fcc nickel
functional: r2SCAN
elastic modulus C12: 173.8 GPa
elastic modulus C44: 148.3 GPa
largest atomic spin magnetic moment: 0.797 μ_B
ν_H: 0.287
longitudinal sound speed in the polycrystalline material: 6.288 km s⁻¹
isotropic aggregate V_S: 3.439 km s⁻¹
expt.: C12 = 147 GPa (single crystal, bulk value, ultrasonic), C44 = 125 GPa (cubic, single crystal, 298 K), ordered moment = 0.6 μB (fcc, for Ni, 0 K, neutron diffraction), Poisson's ratio = 0.31 (polycrystal, 295 K), longitudinal speed of sound = 5700 m/s (293 K), transverse speed of sound = 2.96 km/s (293 K, isotropic solid)

alpha-iron
functional: PBE
elastic modulus C12: 150.4 GPa
elastic modulus C44: 104.5 GPa
largest atomic spin magnetic moment: 2.205 μ_B
expt.: C12 = 135 GPa (single crystal, 293 K), C44 = 117 GPa (single crystal, 298 K), ordered moment = 2.2 μB (for Fe, neutron scattering)

cobalt (Fm-3m)
functional: PBE
elastic modulus C12: 175.5 GPa
elastic modulus C44: 146.9 GPa
largest atomic spin magnetic moment: 1.735 μ_B
ν_H: 0.293
longitudinal sound speed in the polycrystalline material: 6.316 km s⁻¹
isotropic aggregate V_S: 3.416 km s⁻¹
expt.: C12 = 160 GPa (298 K), C44 = 92 GPa (298 K), Poisson's ratio = 0.337 (β (fcc), 298 K); Co (P63/mmc): longitudinal speed of sound = 5.73 km/s (polycrystal), transverse speed of sound = 3000 m/s; Co (cubic close-packed (fcc), nanocrystalline, Fm-3m): ordered moment = 1.8 μB (film, 21.6 nm, for Co, 300 K, SQUID magnetometry)